First-principles data

crystal & symmetry & system & functional & remark & result & experimental value \\
\hline
Ni3N & P6322 & -2% uniaxial strain along [11-20] & GGA-PBEsol & - & volume 9 Å³/atom & - \\
Sn$_3$Se$_4$ & C2/m, no. 12 & -1% biaxial strain in the (001) plane & HSE & - & density of states within about 0.2 eV of the Fermi level 0.309 states/eV per atom & - \\
NaGaCl$_3$Br & Cm, no. 8 & -3.6% uniaxial strain along [010] & GW (G0W0@HSE06) & - & computed band gap 7.2 eV & - \\
HfMnRhNi & F$\bar{4}$3m, no. 216 & - & revTPSS & - & formation energy -0.4 eV/atom & - \\
V$_3$MnAl$_2$C$_2$ & P3m1, no. 156 & - & PET-OMat-S (machine-learned potential) & - & elastic constant C44 124.7 GPa; Poisson's ratio (Hill average) 0.201; longitudinal speed of sound in a polycrystal 7.912 km/s; transverse speed of sound in a polycrystal 4.838 km/s; elastic Debye temperature 699.1 K & - \\
Mo$_3$CAs & Cmcm, no. 63 & +1.5% biaxial strain in the (001) plane, other dimensions held & MS1 & - & density of states within about 0.2 eV of the Fermi level 0.759 states/eV per atom & - \\
C$_{10}$H$_4$Bi$_2$S$_2$ & P2$_1$/c, no. 14 & - & rVV10 & - & volume 14 Å³/atom & - \\
Hf$_3$Zr$_2$RuN$_6$ & P3m1, no. 156 & - & DFT-LDA & doubtful: it includes the strain energy of another functional's geometry & formation energy -1.6 eV/atom & - \\
CaMgO4 & R-3 & P-1 order with 50% unlike pairs & N12-SX & doubtful: it includes the strain energy of another functional's geometry & energy relative to the P21/c order 25.86 meV/atom & - \\
Bi$_6$O$_8$S & R$\bar{3}$, no. 148 & - & PBEsol+D3(BJ) & doubtful: it includes the strain energy of another functional's geometry & formation energy -1.1 eV/atom & - \\
GdNi$_4$Ga$_2$Al & R$\bar{3}$m, no. 166 & - & HISS & - & volume 14 Å³/atom & - \\
Ca$_2$Au$_2$AsSb & P3m1, no. 156 & - & rev-vdW-DF2 & - & density of states within about 0.2 eV of the Fermi level 0.064 states/eV per atom & - \\
Al4B3Sb7 & Imm2 & - & SCAN & doubtful & electron effective mass 0.19 m_e & - \\
Pd$_3$In$_4$ & C2/m, no. 12 & - & r²SCAN & - & formation energy -0.5 eV/atom & - \\
AmP & Fm-3m & - & DFT-LDA & without LO-TO splitting & highest zone-center phonon 229 cm-1 & - \\
ordered Mg$_{0.25}$Cd$_{0.75}$Te & Pc, no. 7 & - & GGA-PBEsol & - & formation energy -0.5 eV/atom & - \\
Mg$_3$Cd$_2$HgTe$_6$ & Cm, no. 8 & +1.5% uniaxial strain along [100] & HSE & - & lattice constant a 17.29 Å; lattice constant b 4.593 Å; lattice constant c 10.89 Å; density 5.041 g/cm³; mean distance to the nearest neighbour 2.812 Å; shortest distance from Te to its first shell of neighbours 2.794 Å & - \\
Ag3CuSe2 & R32 & -1% biaxial strain in the (11-20) plane & HSE & - & computed band gap 0.5 eV & - \\
Pt$_3$Pd$_2$Cu & P$\bar{3}$m1, no. 164 & at 9 GPa & revTPSS & - & volume 14 Å³/atom & - \\
C$_5$H$_5$ClIN & P2$_1$/m, no. 11 & - & HSE06+D3 & - & computed band gap 3.1 eV & - \\
CV$_2$ & Pbcn, no. 60 & at 10 GPa & r²SCAN & - & lattice constant a 4.457 Å; lattice constant b 5.682 Å; lattice constant c 4.947 Å; density 6.037 g/cm³; mean distance to the nearest neighbour 1.983 Å; shortest distance from V to its first shell of neighbours 1.983 Å & CV2 (Pbcn): a = 4.57, b = 5.742, c = 5.026 Å (diffraction, on the paper's own axes); CV2 (hexagonal close-packed, P63/mmc) at ambient pressure: density = 5.665 g/cm³ \\
Hf2Zr2N3 & R3m & - & r²SCAN & - & computed band gap 0.0 eV & - \\
Be4FeSn & F-43m & - & B1WC & - & computed band gap 1.1 eV & - \\
Sr2PtCd & R3m & - & r²SCAN & doubtful & mean Fermi velocity 4.817 10⁵ m/s & - \\
Ti$_6$Co$_5$Ir & Immm, no. 71 & - & r²SCAN & - & magnetic moment 0.4 μB/atom & - \\
trimanganese silicide (Mn$_3$Si) & Pm$\bar{3}$n, no. 223 & on the lattice of Mo3Si & LAK & - & computed band gap 0.0 eV & unstrained Mn3Si (Fm-3m): band gap = 0 eV (metallic, no gap) \\
BaSrMgS$_2$I$_2$ & Cmcm, no. 63 & - & HSE & - & density 4.360 g/cm³; mean distance to the nearest neighbour 2.870 Å; lattice constant a 7.006 Å; lattice constant b 17.59 Å; lattice constant c 7.012 Å & - \\
Cu$_2$Al$_5$ & R$\bar{3}$m, no. 166 & +1.6% biaxial strain in the (0001) plane, other dimensions held & SevenNet-l3i5 (machine-learned potential) & - & energy relative to the unstrained cell 4.930 meV/atom; mean in-plane stress, positive in tension 3.176 GPa & - \\
SrWF$_6$ & Fm$\bar{3}$m, no. 225 & - & r²SCAN & - & bulk modulus 53 GPa & - \\
cubic barium zirconium oxide & - & -3% biaxial strain in the (110) plane & SevenNet-l3i5+D3(BJ) (machine-learned potential) & - & energy relative to the unstrained cell 27.30 meV/atom; mean in-plane stress, positive in tension -10.08 GPa & - \\
CaMg & Pnma, no. 62 & - & GGA-PBEsol & - & formation energy 0.0 eV/atom & - \\
cubic lanthanum indium oxide & - & - & r²SCAN & - & median energy of the optical transitions 6.991 eV & - \\